Computed values

| Crystal | Space group | System | measured | Functional | Remark | Result |
|---|---|---|---|---|---|---|
| BaSrMgB2O6 | Cm | - | - | mTASK | doubtful | hole effective mass (harmonic mean over directions) 1.438 m0 |
| rocksalt ScN | - | (110)-plane biaxial strain: -3% | unstrained ScN (Fm-3m): band gap 0.9 eV | LAK | - | calculated energy gap 0.34 eV |
| CoPt<sub>3</sub>Ni<sub>4</sub> | P4/mmm | - | - | PBEsol | - | bulk modulus K 247 GPa |
| Ga5In3P8 | P3m1 | - | - | AM05 | - | calculated lowest direct band-gap energy E<sub>dir</sub> 0.675 eV |
| ZrS2 | C2/m | - | - | PBEsol | - | arithmetic mean of the Voigt and Reuss shear moduli 30.98 GPa; polycrystalline Young's modulus (Hill) 76.52 GPa; Poisson's ratio from the Hill-averaged bulk and shear moduli 0.235; polycrystalline longitudinal sound velocity 4.798 km s⁻¹; aggregate shear-wave velocity V<sub>S</sub> 2.824 km s⁻¹ |
| Na<sub>3</sub>MoO<sub>3</sub>F<sub>3</sub> | R3 | (0001)-plane biaxial strain: -4.5% | - | r2SCAN | - | calculated lowest direct band-gap energy E<sub>dir</sub> 4.693 eV |
| TiPtAl | P63/mmc | -1.2% uniaxial strain along [11-20] | unstrained TiPtAl (P63/mmc): a = 4.393, c = 5.484 Å (single crystal, single-crystal X-ray diffraction) | r2SCAN | - | unit cell dimension a 4.409 Å; lattice parameter c 5.461 Å; ρ 9.835 g/cc; mean nearest-neighbour (NN) spacing 2.595 Å; distance from aluminum to the closest atom in its first coordination shell 2.528 Å; longest center-to-vertex distance in the Al coordination polyhedron 2.898 Å |
| Pt<sub>3</sub>Cd | R-3m | - | - | LDA | - | mean density of states in a window of roughly ±0.4 eV centred on E<sub>F</sub> 0.808 states/eV per atom |
| SrPt2Ga3 | P6/mmm | - | - | HSE06 | without LO-TO splitting | highest-frequency Γ mode without LO–TO splitting 237 cm⁻¹ |
| Ti<sub>3</sub>NbC<sub>3</sub>N | Amm2 | - | - | PBEsol | - | minimum optical phonon frequency ω<sub>min</sub> at the Γ point (imaginary modes negative) 193.2 cm⁻¹; λ<sub>ep</sub> 0.491; mean free path of electrons at 300 K 6.531 nm |
| α-Ta<sub>2</sub>C | - | - | - | PBEsol | - | minimum optical phonon frequency ω<sub>min</sub> at the Γ point (imaginary modes negative) 129.3 cm⁻¹ |
| NaLi<sub>2</sub>VO<sub>4</sub> | I-42m | - | - | PET-MAD-S 1.6 (machine-learned potential) | - | elastic modulus C<sub>44</sub> 41.91 GPa; Poisson's ratio from the Hill-averaged bulk and shear moduli 0.292; polycrystalline longitudinal sound velocity 5.807 km s⁻¹; aggregate shear-wave velocity V<sub>S</sub> 3.145 km s⁻¹; elastic-constant Debye temperature T<sub>D</sub> 466.9 K |